| compound | symmetry | system | theory | remark | result | expt. |
|---|---|---|---|---|---|---|
| Al3B2As5 | Imm2 | -1.5% biaxial strain in the (100) plane | r2SCAN | - | lowest ω_opt(Γ) (< 0 if imaginary) 81.12 cm⁻¹ | - |
| CuGdO2 | P63/mmc, hexagonal | (0001) plane strained biaxially by -1% | rigid-ion Morse (force field) | doubtful: it relaxed to a cell whose proportions differ from the given one's by over 8% | average volume per atom 16 Å^3/atom | - |
| CuAcTeO6 | P312, trigonal | - | HSE06 | - | lowest ω_opt(Γ) (< 0 if imaginary) 100.6 cm⁻¹ | - |
| SrCO3 | R3m | - | HSE06 | - | average volume per atom 13 Å^3/atom | SrCO3 (Pnma): volume = 12.76 Å³/atom (diffraction) |
| Rh4TiHf3As4 | P-43m, cubic | - | PET-OMat-S (machine-learned potential) | without LO-TO splitting | maximum zone-center phonon frequency (no LO-TO splitting) 252 cm⁻¹ | - |
| 1T-PdSe2 | - | pressure: 5 GPa | PET-MAD-S 1.6 (machine-learned potential) | - | lowest ω_opt(Γ) (< 0 if imaginary) 124.6 cm⁻¹ | - |
| Ag4PtPd4 | I4/mmm, tetragonal | uniaxial [001] strain of -1% | PET-OMat-S (machine-learned potential) | - | lowest ω_opt(Γ) (< 0 if imaginary) 95.79 cm⁻¹ | - |
| CoTa8Si3 | P422, tetragonal | - | OFR2 | - | average volume per atom 16 Å^3/atom | - |